Computed values

Compound, Space group, System, experiment, Method, Remark, Mean atomic volume [A^3/atom]
C6H4BrAsO2, P1, at 2 GPa, -, MACE-MPA-0+D3(BJ) (machine-learned potential), -, 12.8
C₈H₁₀ClN₃O, P1̄, -, "volume = 10.06 Å³/atom (150 K, diffraction)", rVV10, -, 9.9
Ta₃CoBi, P2₁/m, -, -, DFT-HSE06, -, 18.3
C₁₆H₁₀CdN₄O₂, P1̄, -, -, rVV10, -, 10.1
TaTiNbMo3, Cm, -, -, DFT-r2SCAN, -, 16.5
BaIn₄Sb₂, C2/m, -, -, MACE-MPA-0 (machine-learned potential), doubtful: it relaxed to a cell whose proportions differ from the given one's by over 8%, 32.1
P, Pa-3, at 1.5 GPa, "P (Cmce) at ambient pressure: volume = 19.03 Å³/atom (293 K, diffraction)", DFT (LDA), -, 13.9
Sc₆GeTe₄S, C2/m, -, -, PET-MAD-S 1.6 (machine-learned potential), -, 23.5